Simulation summary

K2TaNbO6 [P4/mmm] by MACE-MPA-0 (machine-learned potential) -> formation energy from the elements -2.70 eV per atom
W2In2PC [Amm2] by PBE+D3(BJ) -> lattice parameter a 3.027 angstrom, unit-cell edge length b 3.003 angstrom, lattice constant c 21.97 angstrom, density 10.65 g/cm^3, average distance from each atom to its closest neighbor 2.427 angstrom
CuCo [P3m1], on the lattice of RhCo by LDA -> magnetic moment per atom 0.83 μB per atom
PNbS4 [I-4] by SevenNet-l3i5 (machine-learned potential) -> cell volume per atom 27.9 Å³/atom
MnFe3 [P-6m2] by PBE (remark: doubtful: it includes the strain energy of another functional's geometry) -> energy per atom referenced to the Cmmm structure -75.80 meV atom⁻¹
zinc-blende InP [F-43m], +0.8% uniaxial strain along [001] by PBEsol -> cell volume per atom 25.5 Å³/atom; vs measured: unstrained InP (F-43m): volume = 25.41 Å³/atom (diffraction)
fluorite-type nickel disilicide by optB86b-vdW -> theoretical bandgap 0.00 eV
SiO2 [C2/c], -0.75% uniaxial strain along [100] by non-SCC DFTB (tight binding) -> cell volume per atom 13.9 Å³/atom; vs measured: unstrained SiO2 (P3221): volume = 12.56 Å³/atom (diffraction)
Ge2S3Se [P3m1] by PBE+D3(BJ) -> cell volume per atom 20.0 Å³/atom
In2GeSiO7 [Cm], biaxially strained by +2.4% in the (001) plane by SevenNet-l3i5 (machine-learned potential) -> ΔE vs. the undeformed cell 7.251 meV atom⁻¹, mean biaxial stress (tension positive) 3.752 GPa
Nb2Se3 [P21/m], +1.2% [100] uniaxial strain by PBE -> longest Se–neighbour distance in the first coordination sphere 3.041 angstrom, average strain perpendicular to the loading direction -0.256 %
Sr2NCl [R-3m] by r2SCAN -> cell volume per atom 23.1 Å³/atom; vs measured: volume = 22.81 Å³/atom (diffraction)
CuAu-I ordered In0.5Ga0.5As [P-4m2] by r2SCAN -> bulk modulus K 64 GPa
BaCaTiO4 [I4mm], -0.8% biaxial strain in the (100) plane by MACE-MPA-0 (machine-learned potential) -> cell volume per atom 14.2 Å³/atom
Hf2ZrVS8 [P-3m1] by PBE+D3(BJ) -> lattice parameter a 3.536 angstrom, lattice constant c 22.61 angstrom, density 5.126 g/cm^3, average distance from each atom to its closest neighbor 2.503 angstrom
SrGaAl2Si [P-3m1] by r2SCAN -> average DOS within approximately ±0.2 eV of the Fermi level 0.293 states/eV per atom
In3AlB2N6 [Cm], 5 GPa by PBE0@PBE -> theoretical bandgap 2.47 eV
MgCdZn2O4 [Amm2] by vdW-DF-cx -> cell volume per atom 13.7 Å³/atom
La2AlGaO6 [P4/mmm] by AM05 -> theoretical minimum direct band gap 3.569 eV
PdPt3 [R-3m] by MACE-MPA-0 (machine-learned potential) -> polycrystalline shear modulus in the Voigt-Reuss-Hill approximation 55.95 GPa, isotropic Young's modulus in the Voigt–Reuss–Hill (VRH) scheme 155.1 GPa, elastic constant C11 328.8 GPa, elastic constant C12 190.4 GPa, elastic constant C13 171.1 GPa, elastic constant C33 318.7 GPa
willemite-II silicon nitride by vdW-DF -> formation energy from the elements -1.06 eV per atom; vs measured: Si3N4 (phase not stated): formation enthalpy = -787.8 kJ/mol (298.15 K)
ordered SnSe0.5Te0.5 [R-3m] by PET-OMat-S (machine-learned potential) -> bulk modulus K 43 GPa
GaAl2B2N5 [R3m], -2.4% [0001] uniaxial strain by PBE -> cell volume per atom 8.9 Å³/atom
orthorhombic BTO, biaxially strained by -2.4% in the (001) plane by PBE -> cell volume per atom 13.0 Å³/atom; vs measured: unstrained BaTiO3 (Amm2): volume = 12.87 Å³/atom (diffraction)